Simulation summary

Within HSE06@PBE, the (110) surface of cubic SrF2 (Fm-3m) (8.2 Å film) is found to have an electron affinity (EA) of 0.8 eV.
When SiO2 (amorphous) is measured, the electron affinity is 0.9 eV (298 K). Within DFT (PBEsol), the (100) surface of SiO2 (Pna21) (12.7 Å film) is found to have an electron affinity (EA) of 4.5 eV.
a Li2ZrMoO6(11-20) slab (R-3, No. 148) (7.6 Å film) was studied in vdW-DF2, where its electron affinity (EA) equals 5.0 eV.
Within DFT (PBEsol), a (11-20) film of AlBN2 (about 7 Å thick ({110} on the underlying cubic axes), with Sc for the outermost Al) is found to have an electron affinity (EA) of 1.4 eV.
The (010) surface of Ga2AlN3 (Imm2) (4.8 Å film) was studied in DFT (PBE), where its electron affinity (EA) equals 4.1 eV.
Within DFT (PBEsol), the (001) face of zincospiroffite (Zn2Te3O8) (5.8 Å film) is found to have an electron affinity (EA) of 2.5 eV.
Within DFT (PBEsol), a SnGe2(10-11) slab (P-3m1, No. 164) (3.4 Å film, hydrogen-capped) is found to have an electron affinity (EA) of 4.1 eV.
When SnS2 (P-3m1) is measured, the electron affinity is 4.24 eV. Within LAK, a nanosheet of 1T-SnS2 (4 layers) is found to have an electron affinity (EA) of 5.0 eV.
Within DFT (r2SCAN), a nanosheet of WMoSTe3 (C2/m, No. 12) (1 layer) (remark: doubtful) is found to have an electron affinity (EA) of 3.6 eV.
In experiments on WS2 (R3m), the electron affinity is 3.62 eV (film, 1 layer, inverse photoemission with UPS). Within rev-vdW-DF2, a nanosheet of tungstenite (WS2) (P6_3/mmc, No. 194) (4 layers) is found to have an electron affinity (EA) of 4.3 eV.
A N_B^{0} center in a sheet of BN (32-atom cell) was studied in SCAN, where its electron affinity (EA) equals 0.9 eV.
A V_Te^{0} center (site 7 of 9) in a sheet of Bi5SbTe9 (30-atom cell) was studied in DFT (r2SCAN) (remark: doubtful), where its electron affinity (EA) equals 4.3 eV.
a Ca3SSe2(11-20) slab (P-6m2, No. 187) (4.1 Å film) was studied in revPBE+D3(BJ), where its electron affinity (EA) equals 2.6 eV.
Within HSE06@PBE, a nanosheet of ZnCl2 (R-3m, No. 166) (1 layer) is found to have an electron affinity (EA) of 2.8 eV.
a KAlMo2O8(10-10) slab (P-3m1, No. 164) (9.7 Å film) was studied in WC, where its electron affinity (EA) equals 5.9 eV.
Experimentally, CdTe (F-43m) has an electron affinity of 4.28 eV. Within DFT (PBE), a wurtzite CdTe(11-20) slab (P6_3mc, No. 186) (7.0 Å film) is found to have an electron affinity (EA) of 3.7 eV.
Within HSEsol, a sheet of PbSiCS (R3m) (1 layer) (remark: doubtful) is found to have an electron affinity (EA) of 3.8 eV.
When SnO2 (P42/mnm) is measured, the electron affinity is 4.8 eV. a SnO2(0001) slab (P3_221, No. 154) (12.8 Å film) was studied in DFT (PBE), where its electron affinity (EA) equals 5.9 eV.
an InGaS3(11-20) slab (R3c, No. 161) (6.4 Å film) was studied in DFT (PBEsol), where its electron affinity (EA) equals 5.0 eV.
A sheet of CdCl2 (R-3m) (2 layers) was studied in DFT-LDA, where its electron affinity (EA) equals 4.3 eV.
Within hybrid DFT (HSE06), a NaHS(110) slab (P2_1/m, No. 11) (8.7 Å film) is found to have an electron affinity (EA) of 1.5 eV.
an In2Al3P5(100) slab (Imm2, No. 44) (6.0 Å film) was studied in DFT (PBEsol), where its electron affinity (EA) equals 5.0 eV.
Within DFT (PBE), an In2GaAl2P5(010) slab (Cm, No. 8) (8.0 Å film) is found to have an electron affinity (EA) of 4.1 eV.
A (110) surface slab of NaLaO2 (about 8 Å thick) was studied in HSE06@PBE, where its electron affinity (EA) equals 1.4 eV.
In experiments on ZrO2 (phase not stated), the electron affinity is 2.5 eV. The (100) surface of ZrO2 (Pca21) (13.3 Å film) was studied in DFT (PBEsol), where its electron affinity (EA) equals 3.6 eV.
Experiment gives InP (F-43m) an electron affinity of 4.4 eV (300 K). Within HSE03, the (10-10) surface of wurtzite InP (P63mc) (7.3 Å film) is found to have an electron affinity (EA) of 3.8 eV.
a CuGaTe2(11-20) slab (R-3m, No. 166) (4.0 Å film) was studied in DFT (PBE), where its electron affinity (EA) equals 3.9 eV.
Within DFT (PBEsol), an In4AlP4Sb(010) slab (Cm, No. 8) (4.2 Å film) is found to have an electron affinity (EA) of 3.6 eV.
Measurements on Si3N4 (amorphous) find an electron affinity of 2 eV. a β-Si3N4(0001) slab (7.3 Å film) was studied in hybrid DFT (HSE06), where its electron affinity (EA) equals 3.4 eV.
a GaAlNP(11-20) slab (R3m, No. 160) (7.1 Å film) was studied in WC, where its electron affinity (EA) equals 4.5 eV.
A sheet of WMoS3Te (Pmn21) (1 layer) was studied in HSE06@PBE (remark: doubtful), where its electron affinity (EA) equals 4.0 eV.
A nanosheet of SnPt2Se6 (C2/m, No. 12) (1 layer) was studied in rev-vdW-DF2, where its electron affinity (EA) equals 4.5 eV.